Crystal & Space group & Case & observed & Theory & Remark & Result \\
\hline
zinc-blende SiGe & - & (001) biaxial strain, ε = +1% & - & GFN1-xTB (tight binding) & doubtful: the gap is so narrow that the bands may be inverted & direction-averaged hole mass mh (harmonic mean) 0.205 m0 \\
hexagonal ReB2 & P63/mmc & at 8 GPa & - & r²SCAN & - & density of states N(E) averaged over approximately EF ± 0.2 eV 0.194 states/eV per atom \\
cubic SrF2 & - & P = 15 GPa & - & GW (G0W0 from PBE) & - & calculated direct gap Eg,dir 11.11 eV \\
tetragonal TiSiC2 & P-4m2, no. 115 & - & - & GGA-PBE & without LO-TO splitting & highest phonon wavenumber at q = 0 (without LO–TO splitting) 752 1/cm \\
omega-phase Ti & - & (0001) biaxial strain, ε = -1.5% & - & PET-OMat-S (machine-learned potential) & - & strain energy 6.870 meV atom⁻¹; ⟨σ∥⟩ (tension positive) -4.438 GPa \\
B2 ScAg & Pm-3m & at 7.5 GPa & - & r²SCAN & - & electron-phonon interaction constant lambda 0.365; electron mean free path (EMFP) at 300 K 5.699 nm \\
NaCl-type RbI & - & - & Poisson's ratio 0.304 (rock salt, 295 K, Hill average of measured single-crystal constants, ultrasonic pulse), longitudinal speed of sound 2.24 km/s (298 K), transverse speed of sound 1.2 km/s (at 298 K), Debye temperature 103 K (0 K) & GGA-PBEsol & - & ν_VRH 0.294; isotropic aggregate VP 2.232 km/s; isotropic aggregate VS 1.205 km/s; Debye temperature (elastic) 109.7 K \\
W2RhAl5 & P4/mmm & - & - & GGA-PBE & - & calculated band gap 0.00 eV \\
cubic CaCl2 & Fm-3m, no. 225 & - & CaCl2 (hydrophilite, Pnnm): formation enthalpy -795.8 kJ/mol, or -2.749 eV/atom (298.15 K) & DFT-LDA & - & ΔHf -2.61 eV/atom \\
tetragonal Y2BiAs & P4/mmm, no. 123 & - & - & GGA-PBEsol & - & isotropic aggregate VP 4.202 km/s; isotropic aggregate VS 2.424 km/s; Debye temperature (elastic) 266.7 K \\
cubic Li2O & Fm-3m, no. 225 & - & Young's modulus 140 GPa (ceramic), C11 216 GPa, C12 25 GPa, C44 67 GPa & GGA-PBE & - & G_Hill 66.41 GPa; modulus of elasticity (Hill average) 156.1 GPa; elastic stiffness constant C11 201.9 GPa; elastic stiffness constant C12 19.20 GPa; elastic stiffness constant C44 53.54 GPa \\
rock-salt NaBr & Fm-3m, no. 225 & - & - & WC & - & effective mass of electrons 0.31 m0 \\